Simulation summary

C3S2Cl4 (Cmcm, No. 63) / HSE06 / calculated band gap: 2.41 eV
KMgI3 (P63/mmc, No. 194) / HSE06 / calculated least direct gap: 3.80 eV
Ca3Cu2Zn2P4 (P-3m1, No. 164) / HSE06 / calculated band gap: 0.65 eV
BaSO4 (I41/amd, No. 141) / r2SCAN / volume: 16.2 Å³/atom; vs experiment: BaSO4 (Pnma): volume = 14.45 Å³/atom (diffraction)
Ba2IrSi5 (Amm2, No. 38) / PBE / volume: 21.7 Å³/atom
Li2EuTe2 (I4/mmm) / PBE / energy of formation: -1.19 eV/atom
CsMgAlF6 (Imma, No. 74) / r2SCAN / density: 3.90 g/cm³ / energy above competing phases: -43 meV/atom / cohesive energy: 5.01 eV/atom
Cu2WO4 (I41/a, No. 88) / r2SCAN / energy of formation: -1.36 eV/atom
MgBe5P4 (P2/m, No. 10) / diffusion Monte Carlo on cohesion (with LDA's fixed nodes) / cohesive energy by diffusion Monte Carlo: 3.59 eV per atom
Co2PdS3 (P42/mmc, No. 131) / r2SCAN+rVV10 / net moment: 0.00 μB/atom
Ho3SbS6 (R3, No. 146) / r2SCAN+rVV10 / volume: 24.8 Å³/atom
BaV2Sb2 (I4/mmm, No. 139) / r2SCAN+rVV10 / largest atomic moment: 2.61 μB / magnetisation: 0.51 T / size of the spin polarisation at Fermi level: 99 % / lead of parallel spins over the best other order: 5 meV per magnetic atom
LaIrAl (P4/nmm, No. 129) / PBE / volume: 21.9 Å³/atom
MnCo2Zn2 (P41212) / r2SCAN / largest atomic moment: 3.69 μB / magnetisation: 1.30 T / size of the spin polarisation at Fermi level: 1 % / lead of parallel spins over the best other order: 87 meV per magnetic atom
AgBiTe2 (P3m1, No. 156), no spin / r2SCAN+rVV10 / volume: 32.4 Å³/atom; vs experiment: AgBiTe2 (P-3m1): volume = 29.89 Å³/atom (diffraction)
CeScMn4 (I-4m2, No. 119) / r2SCAN / net moment: 0.08 μB/atom
CdSbS2Br (C2/m, No. 12) / r2SCAN / density: 4.97 g/cm³ / energy above competing phases: -8 meV/atom / cohesive energy: 2.81 eV/atom
KLaTe4 (P4/nbm, No. 125) / HSE06 / calculated band gap: 0.98 eV
CePtBe (Pnma) / r2SCAN / volume: 18.4 Å³/atom
Rb5Co2S5 (P21/m) / r2SCAN / net moment: 0.08 μB/atom
Co2O3 (R-3c, No. 167) / r2SCAN+rVV10 / density: 6.59 g/cm³ / energy above competing phases: -50 meV/atom / cohesive energy: 5.09 eV/atom; vs experiment: Co2O3 (phase not stated): density = 5.18 g/cm³ (given as specific gravity)
RbS (Pbam) / r2SCAN+rVV10 / net moment: 0.00 μB/atom
beta-Si3N4 / r2SCAN / density: 3.20 g/cm³ / energy above competing phases: -500 meV/atom / cohesive energy: 6.02 eV/atom; vs experiment: density = 3.2 g/cm³ (ceramic, hot-pressed, >95% Si3N4); Si3N4 (α, P31c): cohesive energy = 3993.2 kJ/mol
KTcO(PO4) (C2/c, No. 15) / r2SCAN / largest atomic moment: 1.34 μB / magnetisation: 0.00 T
brannerite-type CeTi2O6 / PBE / energy of formation: -3.17 eV/atom; vs experiment: formation enthalpy = -2949 kJ/mol (298 K, oxide melt drop solution calorimetry)
TaNiSi (Pnma, No. 62) / PBE / volume: 13.5 Å³/atom
HoCrTeO6 (P-31c, No. 163) / r2SCAN+U / density: 6.70 g/cm³ / energy above competing phases: -10 meV/atom
KNa5O3 (P21/m, No. 11) / PBE / shear modulus: 22 GPa / Young's modulus: 55 GPa
PbSe (I4/mcm, No. 140) / PBE / energy of formation: -0.36 eV/atom; vs experiment: PbSe (Fm-3m): formation enthalpy = -102.9 kJ/mol (298 K)
CrVO3(OH) (Pc, No. 7) / r2SCAN+U / volume: 8.7 Å³/atom
FeS2O6F2 (C2) / B3LYP / calculated band gap: 3.94 eV
Cr3IrO6F2 (Cmmm) / HSE06 / band gap by HSE06: 0.48 eV